Calculated properties

S3 Se5 W4 (space group P3m1), S-site Br (BrS) (site 2 of 3), sublattice concentration 1/9 / PBE+D3(BJ) / calculated HOMO-LUMO gap 0.000 eV
Al1 As1 Ga1 Sb1 (space group Pmm2), Ga-site Pb (PbGa), sublattice concentration 1/8 / LAK / calculated HOMO-LUMO gap 0.000 eV
4H-Ge (space group P63/mmc), In substituting for Ge (site 1 of 2), 12.5% In / RPBE / calculated HOMO-LUMO gap 0.000 eV
Cd1 Mg1 O8 S2 (space group Amm2), O-site N (NO) (site 2 of 4), dopant: N, 12.5% / HSE06@PBE / calculated HOMO-LUMO gap 2.317 eV / net spin magnetization integrated over the cell 1 μ_B / maximum site-projected spin moment 0.280 μ_B
silver aluminum gallium telluride Ag2AlGaTe4 (space group I-4), neutral interstitial Al (Al_i), 32-site supercell / LDA / calculated HOMO-LUMO gap 0.000 eV
Cd1 Hg1 S1 Se1 (space group R3m), Se-site Te (TeSe), sublattice concentration 1/7 / PBEsol / calculated HOMO-LUMO gap 0.000 eV
S3 Sb4 Se1 Te2, neutral Te vacancy defect (VTe) (6-fold site) in a sheet, 20-site supercell / HSEsol (remark: doubtful: the step to a band edge, which was taken from another method's bands, may not hold here) / calculated HOMO-LUMO gap 0.000 eV
Ag3 As2 Ca3 P1 (space group P3), neutral As vacancy defect (VAs) (next to 3 Ag and 6 Ca), 27-site supercell / PBEsol / calculated HOMO-LUMO gap 0.000 eV
Mo2S3Te (space group P3m1), neutral Mo vacancy (next to 3 S and 3 Te), 24-atom cell / rev-vdW-DF2 (remark: doubtful: the moment doesn't fit the electron count, so bands are partly filled on this k-mesh) / calculated HOMO-LUMO gap 0.000 eV
Ge1 S1 Se1 Sn1 (space group R3m), Se-site P (PSe), dopant: P, 14.3% / PBEsol / calculated HOMO-LUMO gap 0.000 eV
Ge3 Si2 (space group R-3m), neutral interstitial Si (Si_i), 30-site supercell / GFN1-xTB (tight binding) / calculated HOMO-LUMO gap 0.025 eV
shandite Co3Sn2S2 / WC / calculated HOMO-LUMO gap 0.000 eV
SiGe15 (space group P3m1), Bi substituting for Ge (site 2 of 15), 2.22% Bi / GFN1-xTB (tight binding) / calculated HOMO-LUMO gap 0.000 eV
tin silicide SnSi11 (space group R3), neutral Si vacancy defect (VSi) (site 2 of 7), 24-site supercell / PBE / calculated HOMO-LUMO gap 0.000 eV
lead titanium oxide PbTiO3 (space group Cmm2), Pb-site In (InPb), doped with 25% indium and biaxially strained by +1% in the (110) plane / HSE06 / calculated HOMO-LUMO gap 1.165 eV / net spin magnetization integrated over the cell 0.999 μ_B / maximum site-projected spin moment 0.458 μ_B
Ge1 Si2 Sn1 (space group P-4m2) / PBEsol / calculated HOMO-LUMO gap 0.132 eV
barium zirconium tin oxide Ba2ZrSnO6 (space group P4/mmm), O-site N (NO) (next to 2 Zr), sublattice concentration 1/24 / PBE0@PBE / calculated HOMO-LUMO gap 2.667 eV / net spin magnetization integrated over the cell 1 μ_B / maximum site-projected spin moment 0.248 μ_B
kesterite-type Cu2ZnSnS4 / PBE / calculated HOMO-LUMO gap 0.197 eV
potassium palladium chloride K2PdCl6 (space group Fm-3m), Cl-site O (OCl), sublattice concentration 1/24 / HSEsol / calculated HOMO-LUMO gap 2.046 eV
tungsten gallium silicide W9Ga2Si16 (space group P1), intermediate pair configuration / r2SCAN+SOC / calculated HOMO-LUMO gap 0.000 eV
titanium cobalt gold germanide Ti2CoAuGe2 (space group Pmn21) / PBE / calculated HOMO-LUMO gap 0.000 eV
niobium oxide Nb2O5, neutral Nb vacancy defect (VNb) (5-fold site) in a sheet, 28-site supercell / HSE06 / calculated HOMO-LUMO gap 0.722 eV / net spin magnetization integrated over the cell 3 μ_B / maximum site-projected spin moment 0.688 μ_B
Hg2 S1 Te1 (space group P-4m2), S-site Br (BrS), doped with 12.5% bromine and biaxially strained by -0.5% in the (001) plane / r2SCAN / calculated HOMO-LUMO gap 0.000 eV
Ge5 Si3 Sn2 (space group Cm), Sn-site Ga (GaSn) (site 1 of 2), sublattice concentration 1/6 / rVV10 / calculated HOMO-LUMO gap 0.000 eV
chalcopyrite AgInS2 (space group I-42d), neutral In-on-Ag antisite, 32-atom cell / PBEsol / calculated HOMO-LUMO gap 0.000 eV
C, Si on a lattice site (SiC) in a sheet, sublattice concentration 1/32 / GFN1-xTB (tight binding) / calculated HOMO-LUMO gap 0.053 eV
indium aluminum nitride InAl3N4 (space group Cm), neutral Al vacancy defect (VAl) (site 1 of 3), 32-site supercell / HSE06 / calculated HOMO-LUMO gap 0.801 eV / net spin magnetization integrated over the cell 3 μ_B / maximum site-projected spin moment 0.531 μ_B
beta-Bi2Ti4O11, O-site P (PO) (site 2 of 6), dopant: P, 4.55% / LAK / calculated HOMO-LUMO gap 1.111 eV
C3 Ge2 Si5 (space group C2), Si-site Al (AlSi) (site 3 of 3), dopant: Al, 6.67% / PBEsol / calculated HOMO-LUMO gap 0.000 eV
Ge2SiN4 (space group P21/m), neutral Si interstitial, 28-atom cell / HSE06 / calculated HOMO-LUMO gap 1.765 eV
GaAlN2 (space group R-3m), C substituting for N, 25% C / PBE / calculated HOMO-LUMO gap 0.000 eV
PdSeS (space group P21/c), I substituting for Se, 1 in 8 / PBE / calculated HOMO-LUMO gap 0.000 eV / calculated widest DOS gap near the Fermi level EF 0.213 eV [observed: undoped PdSeS (alloy, Pbca): band gap 0.65 eV]